Computed values

Compound & Space group & System & experimental value & Theory & Remark & ω$_{max}$(Γ) [cm^-1] \\
\hline
GeSi$_2$O$_6$ & C2, no. 5 & +3% shear, axes [010] and [100] & - & GGA-PBEsol & without LO-TO splitting & 1091 \\
YZn & Pm$\bar{3}$m, no. 221 & lattice fixed to that of YCu & - & PET-OMat-S (machine-learned potential) & without LO-TO splitting & 164 \\
ZnSe & P4/nmm & -1.5% biaxial strain in the (001) plane & unstrained ZnSe (zinc blende, F-43m): highest zone-centre phonon = 205 cm⁻¹ (powder, 300 K, Raman scattering) & PBE+D3(BJ) & without LO-TO splitting & 249 \\
Cr$_2$MnFe & P4/mmm, no. 123 & - & - & PET-OMat-S (machine-learned potential) & without LO-TO splitting & 277 \\